* keutschite (AgCu2AsS4): r²SCAN interband spacing to the next-higher band at the electron band edge 1.55 eV, smallest separation ΔE_min to the next band for near-edge hole states 0.04 eV, lowest hole effective mass in any crystal direction 0.48 m_0, maximum eigenvalue of the hole effective-mass tensor 0.70 m_0, magnitude of the exchange splitting of the valence band edge 0.00 eV, energy separation between the highest and second-highest valence bands at the VBM k-point 0.12 eV
* Cu7AuIn8Te16 (space group I-4, No. 82): HSEsol enthalpy of formation -0.4 eV per atom
* MgTa3Os4 (space group I4/mmm, No. 139), (1 1 6) surface: r²SCAN WF 4.3 eV
* CoCu3Ga6 (space group P3m1, No. 156): r²SCAN shear modulus of elasticity 58 GPa, elastic modulus 148 GPa
* Tl2Hf(BO3)2 (space group R-3m, No. 166), (0001) surface: r2SCAN+rVV10 E_vac − E_CBM (semilocal DFT) 1.22 eV, semilocal IP 5.19 eV
* GdAlO3 perovskite (space group Pnma), (100) surface: r²SCAN surface energy 1.7 J/m²
* defect chalcopyrite ZnIn2Se4: HSE net spin moment 0.0 μ_B/atom
* spinel MgSc2Se4: HSE calculated Eg 2.0 eV [lab value: optical gap 2.3 eV (a weak edge, below a stronger one near 2.8 eV, at 295 K, from a Tauc plot of absorption, on a powder)]
* Ca2NiTeO6 (space group P21/c): r²SCAN net spin moment 0.0 μ_B/atom
* L21 Ni2NbGa: r2SCAN+rVV10 net spin moment 0.0 μ_B/atom
* chalcopyrite CdSiAs2: r2SCAN+D4 calculated Eg 1.2 eV [lab value: band gap 1.55 eV (chalcopyrite, 298 K, direct)]
* V2ZnC (space group P63/mmc, No. 194): r²SCAN shear modulus of elasticity 110 GPa, elastic modulus 273 GPa